Calculated properties

## cubic Li3Sb, uniaxial strain ε = -1% along [111]
DFT-PBEsol results
atomic volume: 17.1 Å³ per atom
expt.: unstrained Li3Sb (Fm-3m): volume 17.75 Å³/atom (diffraction)

## AlBP2 (P3m1, No. 156), uniaxial strain ε = -3% along [1-100]
PET-OMat-S (machine-learned potential) results
E_strained − E_unstrained: 7.092 meV atom⁻¹
σ_uniaxial (tensile > 0): -4.566 GPa

## alpha-Sn (Fd-3m, No. 227), (001)-plane biaxial strain: +1%, cell clamped out of plane
DFT-PBE results
near-Fermi-level density of states (DOS, window half-width ≈ 0.2 eV): 0.068 states/eV per atom
E_strained − E_unstrained: 1.906 meV atom⁻¹
average in-plane normal stress (+ tensile, − compressive): 0.795 GPa

## TaCuNiAl (P4mm)
DFT (r2SCAN) results
calculated electronic band gap: 0.00 eV

## CuAu-ordered In0.5Ga0.5P, (001) in-plane biaxial strain of +1%
HSE06@PBE results
calculated electronic band gap: 1.69 eV
expt.: unstrained In0.5Ga0.5P (alloy, F-43m): band gap 1.9 eV (295 K)

## YScIn2N4 (yttrium scandium indium nitride) (I-4m2, No. 119)
PET-OMat-S (machine-learned potential) results
enthalpy of formation: -0.77 eV/atom

## AlAs (aluminum arsenide), under 2 GPa
PBE+D3 results
calculated minimum vertical band gap: 2.116 eV
expt.: AlAs (zinc blende, F-43m) at ambient pressure: smallest direct gap 3.03 eV (300 K)

## fluorite-type PtSn2 (Fm-3m, No. 225)
DFT-PBE results
enthalpy of formation: -0.36 eV/atom

## stishovite (SiO2), uniaxial strain ε = +2% along [100]
DFT-PBEsol results
atomic volume: 7.9 Å³ per atom
expt.: unstrained SiO2 (P42/mnm): volume 7.77 Å³/atom (diffraction)

## ZnSe (zinc selenide), uniaxial strain ε = -0.8% along [001]
PET-OMAD-S+D3(BJ) (machine-learned potential) results
atomic volume: 21.6 Å³ per atom
expt.: unstrained ZnSe (F-43m): volume 22.55 Å³/atom (diffraction)

## GaAs (gallium arsenide), under uniaxial strain of -1.5% in the [110] direction, other dimensions fixed
PBE0@PBE results
calculated electronic band gap: 1.97 eV
expt.: unstrained GaAs (sphalerite, F-43m): band gap 1.42 eV (298 K)

## NbC (niobium carbide) (P-6m2, No. 187)
DFT-PBEsol results
near-Fermi-level density of states (DOS, window half-width ≈ 0.2 eV): 0.802 states/eV per atom
Fermi velocity averaged over the Fermi surface: 3.736 10⁵ m/s
isotropically averaged Drude plasma energy: 5.500 eV
in-plane Drude plasma frequency: 5.641 eV
c-axis unscreened plasma energy: 5.205 eV
direction-averaged ρλ: 6.977 10⁻¹⁶ Ω m²

## Ta2MoN3 (tantalum molybdenum nitride) (P-6, No. 174)
DFT-PBEsol results
enthalpy of formation: -0.97 eV/atom

## TiWRuAl intermetallic (F-43m, No. 216)
optB88-vdW results
near-Fermi-level density of states (DOS, window half-width ≈ 0.2 eV): 1.153 states/eV per atom
Fermi velocity averaged over the Fermi surface: 3.288 10⁵ m/s

## RbO3I (R3m, No. 160)
DFT-PBEsol results
shear modulus (VRH average): 18.13 GPa
E_VRH: 44.60 GPa
C11: 56.08 GPa
C12: 17.62 GPa
C13: 15.38 GPa
C33: 42.01 GPa

## SrHCl (P4/nmm, No. 129)
rev-vdW-DF2 results
atomic volume: 19.5 Å³ per atom
expt.: volume 19.55 Å³/atom (diffraction)

## CaCu2Sb2 (calcium copper antimonide) (P-3m1, No. 164)
rev-vdW-DF2 results
remark: doubtful: it includes the strain energy of another functional's geometry
enthalpy of formation: -0.30 eV/atom

## TiNb2N3 (P-6m2)
DFT (r2SCAN) results
in-plane ρ_0 × λ (⊥ c): 14.96 10⁻¹⁶ Ω m²
ρλ figure of merit for c-axis transport: 113.1 10⁻¹⁶ Ω m²
ν_H: 0.237
polycrystalline P-wave velocity: 8.865 km s⁻¹
shear sound speed (polycrystalline): 5.205 km s⁻¹
θ_D from the mean sound velocity: 785.0 K

## KNa3Cl4 (Pm-3m)
DFT-PBE results
shear sound speed (polycrystalline): 2.497 km s⁻¹
θ_D from the mean sound velocity: 279.6 K

## hcp Cd (P63/mmc, No. 194), shear strain of +1.5% between the [0001] and [11-20] directions
DFT-PBE results
near-Fermi-level density of states (DOS, window half-width ≈ 0.2 eV): 0.299 states/eV per atom
Fermi velocity averaged over the Fermi surface: 11.93 10⁵ m/s
E_strained − E_unstrained: 0.017 meV atom⁻¹
σ_shear: -0.018 GPa

## Ge2C (I41/amd, No. 141)
DFT (LDA) results
near-Fermi-level density of states (DOS, window half-width ≈ 0.2 eV): 0.166 states/eV per atom

## rock-salt PbTe (Fm-3m), +1.5% biaxial strain in the (001) plane
DFT-PBEsol results
minimum optical phonon frequency ω_min at the Γ point (imaginary modes negative): 19.07 1/cm

## TlBiS2 (thallium bismuth sulfide) (R-3m, No. 166), under 4 GPa
DFT-PBEsol results
C44: 47.69 GPa
ν_H: 0.309
polycrystalline P-wave velocity: 3.576 km s⁻¹
shear sound speed (polycrystalline): 1.880 km s⁻¹
θ_D from the mean sound velocity: 216.1 K

## rock-salt LaTe (Fm-3m)
MS2 results
atomic volume: 33.2 Å³ per atom
expt.: volume 32.91 Å³/atom (diffraction)

## Ti2VC2N (I4mm, No. 107)
DFT-PBEsol results
bulk modulus K: 296 GPa

## α-LiAlO2
DFT (r2SCAN) results
directionally averaged hole effective mass (harmonic mean): 1.762 m_0

## BaO (barium oxide) (P63/mmc, No. 194)
DFT-PBEsol results
mass per unit volume: 5.280 g cm⁻³
⟨d_NN⟩: 2.592 Å
cell length a: 4.490 Å
lattice constant c: 5.523 Å
average Ba-site bond length (4 nearest neighbors): 2.635 Å
expt.: BaO (rock salt, Fm-3m): density 5.992 g/cm³ (298 K, X-ray density)

## Pt2Si (I4/mmm), -1.5% biaxial strain in the (001) plane
PET-MAD-S 1.6 (machine-learned potential) results
atomic volume: 15.5 Å³ per atom
expt.: unstrained Pt2Si (I4/mmm): volume 15.49 Å³/atom (diffraction)

## α-KHF2, under 4 GPa
PET-OMAD-S (machine-learned potential) results
C44: 15.84 GPa
ν_H: 0.336
polycrystalline P-wave velocity: 5.219 km s⁻¹
shear sound speed (polycrystalline): 2.594 km s⁻¹
θ_D from the mean sound velocity: 378.7 K

## ordered Sc0.5Al0.5N (R3m, No. 160), uniaxial strain ε = +0.8% along [1-100]
DFT-PBEsol results
calculated minimum vertical band gap: 3.090 eV

## B1 MgS, (001)-plane biaxial strain: +2%, cell clamped out of plane
RPBE results
electron effective mass m*: 0.36 m_0

## TiNi2Al (Fm-3m)
DFT-PBEsol results
remark: without LO-TO splitting
highest phonon wavenumber at q = 0 (without LO–TO splitting): 328 1/cm